tetragonal LaRhGa$_4$Ge$_2$ in P4/mmm by HSE -> computed E$_g$ 0.00 eV
rhombohedral Mg$_2$In$_3$ in R$\bar{3}$m by GGA-PBEsol -> computed E$_g$ 0.00 eV
AuCuNi3Sn2 in Cm, (010) surface, 5.9 Å film by HSE -> computed E$_g$ 0.00 eV
monoclinic Ga$_4$N$_3$As in Cm, (010) slab, t$_{film}$ = 5.0 Å by HSE -> computed E$_g$ 1.83 eV
Au$_3$Cu$_2$, (001) film, thickness ≈ 13 Å, indexed as {111} in the underlying tetragonal cell, Pd substituted for the outermost Au by HISS+SOC -> computed E$_g$ 0.00 eV
orthorhombic RbInPo in Cmcm, (110) slab, t$_{film}$ = 8.9 Å by GGA-PBEsol -> computed E$_g$ 0.75 eV
tetragonal Pd$_8$Sn in I4/mmm by vdW-DF-C09 -> computed E$_g$ 0.00 eV
Sb4S3Te3 in P2/m by rMS-RPBEl -> computed E$_g$ 0.00 eV
tetragonal Ir$_2$ZnGa in P4/mmm, (110) slab, t$_{film}$ = 10.6 Å by HISS -> computed E$_g$ 0.00 eV
BaLaNiRuO6 in I-4, (100) surface, 8.3 Å film by GGA-PBEsol -> computed E$_g$ 0.00 eV
trigonal ordered Cs$_{0.5}$Rb$_{0.5}$ZnP in P$\bar{3}$m1, (11$\bar{2}$0) slab, t$_{film}$ = 6.1 Å by GGA-PBEsol -> computed E$_g$ 1.04 eV
tetragonal ordered In$_{0.2}$Ga$_{0.4}$Al$_{0.4}$P in I$\bar{4}$m2, (100) slab, t$_{film}$ = 5.9 Å by HSE -> computed E$_g$ 0.81 eV
CdHgZnSe3 in Cm, (010) surface, 10.5 Å film by optB86b-vdW -> computed E$_g$ 0.92 eV
Mg2ZrTiO6 in P21/c by LDA -> computed E$_g$ 2.88 eV
rhombohedral Ti$_2$InN in R3m, (11$\bar{2}$0) slab, t$_{film}$ = 6.1 Å by r²SCAN -> computed E$_g$ 0.00 eV; vs measured: bulk Ti2InN (Cr2AlC type, P63/mmc): band gap = 0 eV (a metal, no gap)
VSn, (10-11) film, approximately 8 Å thick, with In on the outermost Sn sites by r²SCAN (remark: doubtful) -> computed E$_g$ 0.00 eV
La5NS4 in I4/mmm, (110) surface, 11.5 Å film by GGA-PBEsol -> computed E$_g$ 0.00 eV
PbFCl-type NdSF by HSE12s -> computed E$_g$ 2.07 eV; vs measured: optical gap = 2.6 eV (tetragonal, PbFCl type, diffuse reflectance)
tetragonal uranium nitride chloride in P4/nmm by HISS (remark: doubtful) -> computed E$_g$ 2.11 eV
Sc6Pb2S in P-3m1 by HSE -> computed E$_g$ 0.00 eV
Zr4ZnIn in C2/m, (110) surface, 7.2 Å film by GGA-PBEsol -> computed E$_g$ 0.00 eV
monoclinic NbPtS$_2$Se$_2$ in Pm, sheet, 3L by GGA-PBEsol -> computed E$_g$ 0.00 eV
orthorhombic CuGeO3 in Pmma by r²SCAN+D3(BJ) (remark: not the ground state) -> computed E$_g$ 0.91 eV; vs measured: band gap = 3.5 eV (orthorhombic chain germanate, optical absorption)
monoclinic In$_2$GaP$_3$ in C2/m by HSE -> computed E$_g$ 0.00 eV